Q: What does r²SCAN give for tetragonal AgZn2InPo4 (I-42m)?
A: The crystal density is 7.17 g/cm³, the E_compound − E_competing phases is 19 meV per atom and the cohesive energy (E_coh) is 2.36 eV/atom.

Q: What does r2SCAN+rVV10 give for orthorhombic KGdThTe6 (Amm2)?
A: The magnetization M is 0.0 μB per atom.

Task: estimate the r²SCAN result for orthorhombic Mn2RhGe3 (Cmmm).
Answer: site magnetic moment (max.) 2.86 Bohr magnetons, magnetization 0.00 T, magnitude of the spin polarisation P at the Fermi energy 0.00 % and energy advantage of parallel spin alignment over the best alternative arrangement -68 meV per magnetic atom

Task: estimate the Boltzmann equation in r2SCAN result for AgZn2InTe4 (I-42m).
Answer: coherence fraction κC/(κP + κC) at 300 K from r2SCAN BTE calculations 2.00 %, κL anisotropy (max/min) at 300 K from the r²SCAN phonon BTE 1.06, lattice thermal conductivity along the least conductive direction at 300 K (BTE, r2SCAN) 3.62 W m-1 K-1, mean relative phonon linewidth at 300 K (BTE, r2SCAN) 1.70 % and average lattice thermal conductivity at 300 K from the Boltzmann transport equation with r2SCAN 3.77 W m-1 K-1

Q: What does PBEsol give for the (111) surface of chalcopyrite ZnGeSb2 (I-42d)?
A: The surface energy is 0.6 J/m².

Task: estimate the r2SCAN+rVV10 result for the (001) surface of BiZr2O2 (I4/mmm).
Answer: surface energy 1.2 J/m²

Task: estimate the Boltzmann equation in r2SCAN+U result for farringtonite-type Co3(PO4)2.
Answer: relative contribution of phonon coherences to the lattice thermal conductivity at 300 K (BTE, r2SCAN+U) 8.82 % and mean fractional phonon linewidth ⟨Γ/ω⟩ at T = 300 K from r²SCAN+U 2.2 %

Q: What does r²SCAN give for SrNiIn4 (Cmcm)?
A: The phonon-limited resistivity at 300 K along the most conductive direction (r2SCAN) is 11.04 μΩ cm.

Task: estimate the r²SCAN result for the (100) surface of V3Ni (Pm-3n).
Answer: electron work function 4.1 eV

Q: What does r2SCAN+rVV10 give for Pb7TeBr12 (R-3)?
A: The crystal density is 5.54 g/cm³, the E_compound − E_competing phases is 63 meV per atom and the cohesive energy (E_coh) is 3.04 eV/atom.

Task: estimate the G0W0 from r2SCAN result for YPt2Si (Pnma).
Answer: hot-electron lifetime at 2 eV (G0W0) 10.1 fs, hot-electron inelastic mean free path at 2 eV calculated with G0W0 2.3 nm, hot-electron inelastic mean free path at 5 eV calculated with G0W0 0.7 nm, hot-hole lifetime at 2 eV (G0W0) 9.0 fs and G0W0 hole inelastic mean free path at 2 eV 1.8 nm

Q: What does r2SCAN+U give for tetragonal In2V2O7 (I4_1md) (remark: without LO-TO splitting)?
A: The ω_max(Γ) is 785 cm^-1.

Task: estimate the r²SCAN result for monoclinic W2AlSi3 (C2).
Answer: crystal density 9.67 g/cm³, E_compound − E_competing phases 10 meV per atom, cohesive energy (E_coh) 5.86 eV/atom and DOS at the Fermi level 0.25 per eV per atom

Task: estimate the HSE06 result for PbSb2O6-type CaSb2O6.
Answer: largest eigenvalue of the κl tensor at 300 K (HSE06 + BTE) 16.95 W m-1 K-1

Q: What does r²SCAN give for orthorhombic ScNiSi (Pnma)?
A: The crystal density is 4.95 g/cm³, the E_compound − E_competing phases is -45 meV per atom, the cohesive energy (E_coh) is 5.36 eV/atom and the DOS at the Fermi level is 0.43 per eV per atom.

Task: estimate the DD-r2SCANH with spin-orbit coupling result for trigonal Mg2CdO3 (P-3m1).
Answer: offset of the lowest direct gap above the band gap computed with DD-r²SCANH 0.18 eV

Q: What does r2SCANh give for tetragonal MgHgZn2S4 (I-4)?
A: The electronic contribution to the dielectric constant is 5.27, the lowest optical phonon frequency ω_opt(Γ) is 55 cm^-1 and the maximum phonon frequency ω_max at Γ (with NAC) is 379 cm^-1.

Task: estimate the r2SCAN+rVV10 result for rhombohedral CaAl2Se2S2 (R-3m).
Answer: bulk elastic modulus 36 GPa

Task: estimate the r2SCAN+rVV10 result for the (301) surface of Ta8Ir (I4/mmm).
Answer: surface energy 3.0 J/m²

Q: What does r2SCAN+rVV10 give for orthorhombic BaCu2SnSe4 (Ama2)?
A: The volume is 26 Å3/atom.
When it is measured, the volume is 26.37 Å³/atom (298 K, diffraction).

Q: What does r2SCAN+rVV10 give for tetragonal Nb4N3?
A: The magnetization M is 0.0 μB per atom.

Task: estimate the r²SCAN result for orthorhombic LaNi2Al3 (Cmcm).
Answer: crystal density 5.56 g/cm³, E_compound − E_competing phases -22 meV per atom, cohesive energy (E_coh) 4.66 eV/atom and DOS at the Fermi level 0.42 per eV per atom

Q: What does an optimally tuned hybrid (PBE-based, with a spin-orbit correction) give for Sr2SnO4 (P42/ncm)?
A: The excess of the minimum direct energy gap over Eg as predicted by the optimally tuned hybrid is 0.00 eV.

Q: What does Boltzmann equation in r2SCAN give for AlN?
A: The coherence fraction κC/(κP + κC) at 300 K from r2SCAN BTE calculations is 0.03 %, the κL anisotropy (max/min) at 300 K from the r²SCAN phonon BTE is 1.12, the r2SCAN phonon thermal conductivity κph in the direction of poorest heat conduction at 300 K is 311.6 W m-1 K-1, the mean relative phonon linewidth at 300 K (BTE, r2SCAN) is 0.19 % and the average lattice thermal conductivity at 300 K from the Boltzmann transport equation with r2SCAN is 336.94 W m-1 K-1.
As measured, it has a thermal conductivity of 260 W/(m K) (ceramic, >99.8% purity).